Calculated properties

Measurements on HoFeO3 (Pnma) find an optical gap of 2.07 eV (taking the gap as direct, at room temperature, from a Tauc plot of absorbance, on a polycrystal). DFT-HSE06 gives HoFeO3 (Pnma) (remark: 4f levels left out) a theoretical least direct gap of 3.65 eV.

DFT-PBEsol predicts that the (0001) surface of MgMoN2 (P63/mmc) has an ionization potential of 3.47 eV.

r²SCAN+rVV10 gives PtPb2 (I4/mcm) a formation energy of -0.17 eV per atom.

DD-r²SCANH with spin-orbit coupling predicts that Ag2AlBS4 (I-4) has an excess of the least direct gap over the band gap by DD-r2SCANH of 0.18 eV.